First-principles data

Task: estimate the r2SCAN+rVV10 result for SnSb2Te4 (space group No. 166).
Answer: unit-cell parameter a 4.332 Å, cell length c 42.14 Å, volumetric mass density 6.348 g/cm³, mean distance to the closest neighbouring atom 3.055 Å, minimum distance from Sn to its nearest neighbors 3.129 Å and longest Sn bond length in the first coordination shell 3.129 Å
In experiments on it, a = 4.296, c = 41.542 Å (powder X-ray diffraction at room temperature) and the density is 6.493 g/cm³ (trigonal, calculated from lattice parameters).

Task: estimate the vdW-DF2 result for Mg2SSe (space group P-4m2).
Answer: V/N 26.2 A^3/atom

Q: What does DFT (r2SCAN) give for Na4HCl2Br (space group P2/m)?
A: The enthalpy of formation is -1.54 eV per atom.

Q: What does GW (G0W0@r2SCAN) give for PSI (space group No. 156)?
A: The calculated minimum direct band gap is 1.731 eV.

Task: estimate the DFT (r2SCAN) result for Nb2TiMo (space group No. 225) (constrained to the Nb2WMo lattice).
Answer: mean distance to the closest neighbouring atom 2.792 Å and ⟨d⟩ from the Ti site to its 8 NNs 2.792 Å

Q: What does MACE-MPA-0 (machine-learned potential) give for Ca4AsS2Cl (space group No. 139)?
A: The elastic modulus C44 is 26.56 GPa, the Poisson's ratio from the Hill-averaged bulk and shear moduli is 0.234, the longitudinal wave velocity of the polycrystalline aggregate is 5.814 km/s, the transverse wave speed cT in a polycrystalline solid is 3.429 km/s and the elastic Debye temperature θD is 387.6 K.

Q: What does DFT (r2SCAN) give for Cr2TiNbHf2N6 (space group C2)?
A: The V/N is 10.4 A^3/atom.

Task: estimate the DFT-PBEsol result for BaAl2AgGe (space group No. 107).
Answer: DOS within ~0.2 eV of EF 0.269 states/eV per atom, VRH shear modulus G 37.44 GPa, Hill-averaged Young's modulus 93.79 GPa, elastic modulus C11 97.03 GPa, elastic modulus C12 46.85 GPa and elastic modulus C13 45.87 GPa